Computed values

## Ni2Ge3Si in Aem2, under 3 GPa
GGA-PBEsol results
cell volume per atom: 13.9 Å³ per atom

## SrBiFeNbO6 in R3, -0.75% isotropic strain within the (0001) plane
mBEEF results
cell volume per atom: 13.4 Å³ per atom

## SrAg2SnS3Se in P1
SevenNet-0 (machine-learned potential) results
cell volume per atom: 25.4 Å³ per atom

## Sr3MgO4 in Pm-3m
MACE-MPA-0 (machine-learned potential) results
cell volume per atom: 16.1 Å³ per atom

## Hf4SnS9Se in P3m1, under 6 GPa
HSE06+D3 results
cell volume per atom: 20.1 Å³ per atom

## Ru, ε_[11-20] = -0.75%, uniaxial
SevenNet-0 (machine-learned potential) results
cell volume per atom: 13.9 Å³ per atom
experiment: unstrained Ru (P63/mmc): volume 13.57 Å³/atom (diffraction)

## Cd4Zn4Se7Te in Pmm2
Stillinger-Weber (force field) results
cell volume per atom: 25.8 Å³ per atom

## C2HCl5 in Pnma
rVV10 results
cell volume per atom: 20.6 Å³ per atom

## Sc6Bi2SbTe3 in C2/m
GGA-PBEsol results
cell volume per atom: 25.1 Å³ per atom

## NbMo2O6 in P4_2/mnm
GGA-PBEsol results
cell volume per atom: 11.2 Å³ per atom

## La2Au6Zn in P-3m1
r2SCAN+rVV10+SOC results
cell volume per atom: 21.0 Å³ per atom

## Nb3MoC4 in R-3m
HSE03 results
cell volume per atom: 10.8 Å³ per atom

## Ru2B3 in P63/mmc
r2SCAN meta-GGA results
cell volume per atom: 9.4 Å³ per atom
experiment: volume 9.36 Å³/atom (diffraction)

## C8H12 in C2/c, under 6 GPa
rVV10 results
cell volume per atom: 6.4 Å³ per atom
experiment: C8H12 (C2/c) at ambient pressure: volume 7.89 Å³/atom (133 K, diffraction)

## Nb8Co4SnSb3 in Cm
GGA-PBEsol results
cell volume per atom: 17.1 Å³ per atom

## KMnCl3 in Pm-3m, -3% isotropic strain within the (111) plane
r2SCAN meta-GGA results
cell volume per atom: 24.1 Å³ per atom